Calculations on LiBeN (Cmce, #64) with r2SCAN meta-GGA yield a mean atomic volume of 8.7 Å^3/atom. Experimentally, LiBeN (P21/c) has a volume of 8.58 Å³/atom (diffraction). With r2SCAN meta-GGA, we obtain for MgZn4S5 (I-4m2, #119) a mean atomic volume of 20.2 Å^3/atom. Calculations on Ti4GaGe3Sb3Te (P4/nmm, #129) with r2SCAN meta-GGA yield a mean atomic volume of 19.0 Å^3/atom. Calculations on Mg3WO6 (R3, #146) with r2SCAN meta-GGA yield a mean atomic volume of 10.5 Å^3/atom. With r2SCAN meta-GGA, we obtain for Zr3Co2CuSn3 (Imm2, #44) a mean atomic volume of 19.4 Å^3/atom. With r2SCAN+rVV10, we obtain for MgInSbTe (I212121, #24) a mean atomic volume of 34.4 Å^3/atom. With r2SCAN+rVV10, we obtain for In2Ga3AlAs6 (Pmn21, #31) a mean atomic volume of 24.3 Å^3/atom. Calculations on Sr2FeO4 (I4/mmm, #139) with r2SCAN meta-GGA yield a mean atomic volume of 13.0 Å^3/atom. With r2SCAN+rVV10, we obtain for AcO (P3m1, #156) a mean atomic volume of 22.7 Å^3/atom. With r2SCAN+rVV10, we obtain for MgZn3TeS3 (Cm, #8) a mean atomic volume of 22.2 Å^3/atom. With r2SCAN+U, we obtain for BeV2O4 (P21/c, #14) a mean atomic volume of 9.4 Å^3/atom. Calculations on Li6InN3 (P63/m) with r2SCAN meta-GGA yield a mean atomic volume of 11.4 Å^3/atom. Calculations on Ba2CuWO6 (I4/mmm, #139) with r2SCAN meta-GGA yield a mean atomic volume of 13.5 Å^3/atom. As measured, Ba2CuWO6 (I4/m) has a volume of 13.37 Å³/atom (diffraction). With r2SCAN+rVV10, we obtain for Ba5Bi2Te2 (Cmcm, #63) a mean atomic volume of 42.5 Å^3/atom. Calculations on Y4Sc3S8 (I4/mmm, #139) with DFT (PBEsol) yield a mean atomic volume of 20.3 Å^3/atom. Calculations on Sr9Ir5O24 (R-3c, #167) with r2SCAN meta-GGA yield a mean atomic volume of 13.8 Å^3/atom. Calculations on ScTc4Ge2 (P42/mnm, #136) with r2SCAN meta-GGA yield a mean atomic volume of 15.8 Å^3/atom. Calculations on Mo3ReSi8 (C2/m, #12) with r2SCAN meta-GGA yield a mean atomic volume of 13.2 Å^3/atom. Calculations on AlSb (F-43m) with r2SCAN+rVV10 yield a mean atomic volume of 29.2 Å^3/atom. In the lab, it shows a volume of 28.86 Å³/atom (diffraction). With r2SCAN meta-GGA, we obtain for Zr3SbO8 (P1) a mean atomic volume of 12.1 Å^3/atom. With r2SCAN meta-GGA, we obtain for BaNbF6 (R-3m, #166) a mean atomic volume of 23.9 Å^3/atom. With r2SCAN+rVV10, we obtain for o-silicon phosphide a mean atomic volume of 20.7 Å^3/atom. Experimentally, it has a volume of 20.64 Å³/atom (293 K, diffraction). Calculations on W6O17 (P2/m) with r2SCAN meta-GGA yield a mean atomic volume of 13.9 Å^3/atom. Calculations on Na3LiDy4Pd24O32 (Im-3, #204) (without spin polarization) with r2SCAN meta-GGA yield a mean atomic volume of 11.9 Å^3/atom. With r2SCAN+rVV10, we obtain for KBaInP2 (C2/m) a mean atomic volume of 30.4 Å^3/atom. Calculations on sodium perrhenate (I41/a, #88) with r2SCAN meta-GGA yield a mean atomic volume of 13.8 Å^3/atom. With r2SCAN meta-GGA, we obtain for half-Heusler MnIrSn a mean atomic volume of 19.2 Å^3/atom. When MnIrSn (F-43m) is measured, the volume is 19.69 Å³/atom (diffraction). Calculations on NbAgHg (Cmme) with r2SCAN meta-GGA yield a mean atomic volume of 19.3 Å^3/atom. With r2SCAN+rVV10, we obtain for RbLi11TaSb3S16 (P21, #4) a mean atomic volume of 23.0 Å^3/atom. Calculations on BaIrGe3 (P4/nmm, #129) with r2SCAN meta-GGA yield a mean atomic volume of 21.5 Å^3/atom. Calculations on InWO4 (P2/c, #13) with r2SCAN+U yield a mean atomic volume of 12.0 Å^3/atom. Calculations on LaIr4Hg (P63mc) (no spin) with r2SCAN meta-GGA yield a mean atomic volume of 18.1 Å^3/atom.